Simulation summary

CrRhGa (space group P3m1) | MACE-MPA-0 (machine-learned potential) | stiffness matrix element C44: 60.52 GPa | ν_VRH: 0.317 | vL (polycrystal): 5.184 km/s | isotropic aggregate VS: 2.682 km/s | θD^el: 371.9 K
Hf₂V₃Mo₂ (space group R-3m) | HSE06 hybrid DFT (remark: doubtful: this method may have relaxed the cell to another structure than the given one) | enthalpy of formation: 0.1 eV atom⁻¹
YTiGe (space group I4/mmm) | GGA-PBEsol | average volume per atom: 20 A^3/atom; vs expt.: volume = 20.85 Å³/atom (diffraction)
Ba₃Bi₂C₇ (space group I4/mmm) | MACE-MPA-0 (machine-learned potential) | enthalpy of formation: 1.9 eV atom⁻¹
B2 ScRu (space group Pm-3m) | GGA-PBEsol | bulk modulus: 157 GPa
UPdCu₄ (space group F-43m) | r2SCAN meta-GGA | ν_VRH: 0.315 | vL (polycrystal): 4.675 km/s | isotropic aggregate VS: 2.429 km/s | θD^el: 334.6 K
AuPAs (space group P213) | GGA-PBEsol | DOS within ~0.4 eV of EF: 0.424 states/eV per atom | G_Hill: 36.31 GPa | isotropic Young's modulus in the Voigt–Reuss–Hill (VRH) scheme: 98.71 GPa | stiffness matrix element C11: 181.0 GPa | stiffness matrix element C12: 85.00 GPa | stiffness matrix element C44: 30.08 GPa
Ge2AlTaO6 (space group R-3), R-3 order with 100% unlike pairs | rev-vdW-DF2 | average volume per atom: 14 A^3/atom
Ba5B3O9F (space group Cm) | r2SCAN meta-GGA | enthalpy of formation: -3.1 eV atom⁻¹
Zr3RuZn2 (space group P4/mmm) | SG4 (remark: doubtful: the average over energy may be far from the value at the Fermi level itself, and can even change the other way) | DOS within ~0.4 eV of EF: 0.552 states/eV per atom
C₁₂H₁₄N₄O₂ (space group P2₁/c), at 6 gigapascals | r2SCAN+D3(BJ) | me*: 1.81 m_e
Zn2CrO4 (space group C2/c), on the lattice of Zn2WO4 | r2SCAN meta-GGA | me*: 1.27 m_e
Mg2Fe3Ga (space group R-3m) | MS-PBEl | enthalpy of formation: 0.0 eV atom⁻¹
Mn₂Ge (space group P6₃/mmc) | r2SCAN meta-GGA | net magnetization: 1.9 μB/atom
C15 ZrFe₂ (space group Fd-3m) | MACE-MPA-0 (machine-learned potential) | enthalpy of formation: -0.3 eV atom⁻¹; vs expt.: formation enthalpy = -75 kJ/mol, or -0.26 eV/atom
C₂H₃N (MeCN) (space group P2₁/c), at 3 gigapascals | r2SCAN+D3(BJ) | longest C bond length in the first coordination shell: 1.154 Å | ΔV/V: -14.78 %
Mg₃Y₄Co₂ (space group P2/m), uniaxially strained by +1.5% along [100] | HSE06 hybrid DFT | calculated band gap: 0.0 eV
SrO (strontium oxide) (space group P6₃/mmc) | DFT-LDA | harmonic mean of the directional hole effective masses: 0.756 m_e
Cr₅Rh (space group P4/mmm) | MS2 (remark: doubtful) | calculated band gap: 0.0 eV
Ti₂AlC MAX phase (space group P6₃/mmc), +4.5% equibiaxial strain in (10-10) | SevenNet-l3i5 (machine-learned potential) | E_strain: 41.17 meV per atom | avg. in-plane stress (+ = tension): 9.810 GPa
Cl (space group Cmce), at 3 GPa | rev-vdW-DF2 | lowest optical-branch frequency at the BZ center (negative for an imaginary mode): 55.44 1/cm
ZrSi₂ (zirconium disilicide) (space group P6₂22) | GGA-PBEsol | stiffness matrix element C33: 375.5 GPa | stiffness matrix element C44: 80.77 GPa | ν_VRH: 0.208 | vL (polycrystal): 7.446 km/s | isotropic aggregate VS: 4.520 km/s | θD^el: 587.0 K; vs expt.: ZrSi2 (Cmcm): Poisson's ratio = 0.22, Debye temperature = 678 K
TiTa₂W₅ (space group Pm) | GGA-PBEsol | average volume per atom: 16 A^3/atom
SrRhAg₂F₈ (space group I-4m2), at 6 gigapascals | GGA-PBEsol | average volume per atom: 13 A^3/atom